DFT results

WMoS<sub>2</sub>Se<sub>2</sub> (P-6m2, #187) by GFN1-xTB (tight binding) (remark: doubtful: it relaxed to a cell whose proportions differ from the given one's by over 8%; without LO-TO splitting) -> top zone-centre optical mode 398 cm-1
MnNiP (P-62m, #189), -3.6% biaxial strain in the (0001) plane, other dimensions held by SevenNet-0 (machine-learned potential) -> ΔE vs. the undeformed cell 42.45 meV per atom, average in-plane stress (σ<sub>xx</sub> + σ<sub>yy</sub>)/2 (tensile > 0) -18.26 GPa
magnesium oxide (MgO), +2.4% biaxial strain in the (001) plane, other dimensions held by GGA-PBEsol -> average electron effective mass 0.33 m0
Ga<sub>5</sub>P<sub>4</sub>As (Imm2, #44) by GFN1-xTB (tight binding) (remark: without LO-TO splitting) -> top zone-centre optical mode 338 cm-1
BaSnCl4 (R-3m) by WC -> average electron effective mass 0.77 m0
thallium bismuth sulfide (TlBiS<sub>2</sub>) (R-3m, #166) by r²SCAN -> lowest optical phonon frequency at Γ (imaginary shown as negative) 39.42 cm-1
In<sub>3</sub>Al<sub>3</sub>N<sub>4</sub>Sb<sub>2</sub> (P3m1, #156) by rev-vdW-DF2 -> volume per atom 17 Å^3/atom
AuAs<sub>3</sub> (P4/mmm, #123) by optB88-vdW (remark: doubtful: it includes the strain energy of another functional's geometry) -> E<sub>form</sub> 0.1 eV/atom
AlB2-type zirconium diboride (P6/mmm, #191) by PET-OMat-S (machine-learned potential) (remark: without LO-TO splitting) -> top zone-centre optical mode 748 cm-1
Cr2WHfN4 (P3m1), on the lattice of Cr2WMoN4 by PW91 (remark: doubtful) -> calculated band gap 0.0 eV
GeSi<sub>2</sub>O<sub>6</sub> (C2, #5), +2% biaxial strain in the (001) plane by PBE+D3(BJ) (remark: doubtful) -> hole effective mass m<sub>h</sub>* harmonically averaged over directions 3.337 m0
In2NP (P3m1) by PET-OMAD-S (machine-learned potential) -> volume per atom 20 Å^3/atom
In<sub>3</sub>GaAs<sub>2</sub>P<sub>2</sub> (P-4m2, #115) by MACE-MPA-0+D3(BJ) (machine-learned potential) -> E<sub>form</sub> -0.2 eV/atom
trigonal Se (P3221), -1.5% uniaxial strain along [11-20] by r2SCAN+D3(BJ) -> average electron effective mass 0.21 m0
Ge<sub>3</sub>Si (P3m1, #156), -1.5% uniaxial strain along [0001] by GGA-PBE -> lowest optical phonon frequency at Γ (imaginary shown as negative) 57.31 cm-1
MoReSe<sub>4</sub> (P-6m2, #187), at 1.5 GPa by GGA-PBE -> density of states within about 0.2 eV of the Fermi energy 0.564 states/eV per atom
CoSbO3 (P4mm), -0.8% biaxial strain in the (001) plane by rev-vdW-DF2 -> volume per atom 12 Å^3/atom
α-cesium chloride (Pm-3m, #221), +1.5% biaxial strain in the (001) plane by AM05 -> ΔE vs. the undeformed cell 2.060 meV per atom, average in-plane stress (σ<sub>xx</sub> + σ<sub>yy</sub>)/2 (tensile > 0) 0.603 GPa
Pb<sub>2</sub>CoZnO<sub>4</sub> (P4/mmm, #123) by LDA (remark: doubtful: it includes the strain energy of another functional's geometry) -> E<sub>form</sub> -1.1 eV/atom
orthorhombic Cs₃KRb₂Cl₃Br₃ (Cmm2, No. 35), (010) biaxial strain, ε = +3.6% by r²SCAN (remark: doubtful) -> hole effective mass m<sub>h</sub>* harmonically averaged over directions 1.746 m0
InGa<sub>3</sub>Se<sub>2</sub>S<sub>2</sub> (P3m1, #156), -3% uniaxial strain along [1-100] by r2SCAN+D4 -> ΔE vs. the undeformed cell 6.432 meV per atom, longitudinal stress in uniaxial tension (+) or compression (−) -2.819 GPa
MgSnSe<sub>2</sub> (P4/mmm, #123) by r2SCAN+rVV10 -> volume per atom 24 Å^3/atom
Ti<sub>4</sub>Si<sub>3</sub>Ge (P2/m, #10) by rSCAN (remark: doubtful: it includes the strain energy of another functional's geometry) -> E<sub>form</sub> -0.5 eV/atom
CsAuSe (Cmcm, #63), +2.25% biaxial strain in the (001) plane, other dimensions held by GGA-PBEsol (remark: without LO-TO splitting) -> top zone-centre optical mode 232 cm-1
MoReS4, sheet by GGA-PBEsol -> cell parameter a 3.084 Å, b-axis lattice constant 5.459 Å, mean nearest-neighbour distance 2.377 Å, vertical distance between the top and bottom atoms 3.293 Å, shortest center-to-vertex distance in the Re coordination polyhedron 2.361 Å, distance from Re to its farthest first-shell neighbor 2.394 Å
HfSnSi<sub>2</sub>O<sub>8</sub> (I-4m2, #119) by GGA-PBE -> hole effective mass m<sub>h</sub>* harmonically averaged over directions 2.268 m0
IrCu<sub>2</sub>Al<sub>3</sub> (Fmm2, #42), at 3 GPa by r²SCAN -> distance from Cu to its farthest first-shell neighbor 2.720 Å, volume change -1.847 %
ordered Al₀.₅In₀.₅GaO₃ (#164) by r²SCAN -> average electron effective mass 0.26 m0
MnTiO3 (R3c) by GGA-PBE (remark: not the ground state) -> maximum site-projected spin moment 4.422 Bohr magnetons [measured: ordered moment = 3.9 μB (for Mn, at 2 K, by neutron diffraction)]
AlB<sub>2</sub>P<sub>3</sub> (P3m1, #156), -1% uniaxial strain along [0001] by GGA-PBE -> cell parameter a 3.420 Å, c-axis length 8.559 Å, theoretical density 2.711 g/cm^3, mean nearest-neighbour distance 2.025 Å, shortest center-to-vertex distance in the Al coordination polyhedron 2.237 Å, distance from Al to its farthest first-shell neighbor 2.364 Å
Cd<sub>5</sub>Hg<sub>3</sub>Te<sub>8</sub> (Pm, #6), -1.5% biaxial strain in the (010) plane by PET-OMAD-S (machine-learned potential) -> ΔE vs. the undeformed cell 2.579 meV per atom, average in-plane stress (σ<sub>xx</sub> + σ<sub>yy</sub>)/2 (tensile > 0) -0.791 GPa
WMoS<sub>4</sub>, 2D sheet, +2% biaxial strain in its plane by GGA-PBE -> ionization energy 5.7 eV